Simulation summary

thallium titanium selenide Tl₄TiSe₄ (space group P2₁/c) by r2SCAN+rVV10 → net magnetization 0.0 μB per atom
RbP2N3S (space group C2/m) by r2SCAN+rVV10 → net magnetization 0.0 μB per atom
lithium titanium fluoride LiTiF₄ (space group I4₁md) by r2SCAN+U → net magnetization 0.2 μB per atom
LiCr2F6 (space group Pc) by r2SCAN meta-GGA → net magnetization 0.8 μB per atom
Hg₄TeI₂ (space group C2) by rev-vdW-DF2 → net magnetization 0.0 μB per atom
gallium chromium selenide GaCrSe₂ (space group Fd-3m) by DFT (PBE) → net magnetization 0.8 μB per atom
cesium rubidium bromide Cs₃RbBr₄ (space group Pm-3m) by HSEsol → net magnetization 0.0 μB per atom
AgBiSeBr2 (space group Pnma) by HSE06+D3 → net magnetization 0.0 μB per atom
CsAgSi₂Te₄ (space group P2/m) by r2SCAN+rVV10 → net magnetization 0.0 μB per atom
Li2MnReO6 (space group R3) by r2SCAN meta-GGA (remark: the magnetic order is undecided) → net magnetization 0.1 μB per atom
Y-Fe-Al compound YFe₄Al₈ (space group I4/mmm) by r2SCAN meta-GGA → net magnetization 0.5 μB per atom
Mg2NBr (space group R-3m) by r2SCAN meta-GGA → net magnetization 0.0 μB per atom
Cr2Ga3 (space group P4/m) by r2SCAN meta-GGA → net magnetization 0.0 μB per atom
potassium bismuth scandium telluride K₂BiScTe₄ (space group P2/m) by HSE06 hybrid DFT → net magnetization 0.0 μB per atom
scandium platinum silicide ScPtSi (space group P-62m) by r2SCAN meta-GGA → net magnetization 0.0 μB per atom
potassium hexafluoromolybdate(III) (space group Fm-3m) by r2SCAN meta-GGA (remark: the magnetic order is undecided) → net magnetization 0.0 μB per atom
strontium iron fluoride Sr₂FeF₆ (space group Cmce) by DFT (PBE) → net magnetization 0.4 μB per atom
potassium manganese bromide K₂MnBr₆ (space group I4/m) by r2SCAN meta-GGA → net magnetization 0.0 μB per atom
scandium rhodium platinum germanide Sc₂RhPtGe₂ (space group Pnma) by r2SCAN meta-GGA → net magnetization 0.0 μB per atom
strontium rhodium hydride Sr₂RhH₅ (space group I4mm) by r2SCAN meta-GGA → net magnetization 0.0 μB per atom
lithium hexaboride (space group Pm-3m) by DFT (PBE) → net magnetization 0.0 μB per atom
AgAlAsCl₇ (space group P6₃mc) by r2SCAN+D4 → net magnetization 0.0 μB per atom
GdSi (space group Pnma) by DFT (PBE) → net magnetization 0.0 μB per atom; vs experimental value: saturation moment per atom 3.65 μB (single crystal, in a saturating field, 4.2 K, pulsed-field magnetization up to 40 T)
manganese tungsten oxide MnW₂O₆ (space group P4₂/mnm) by r2SCAN+U → net magnetization 0.0 μB per atom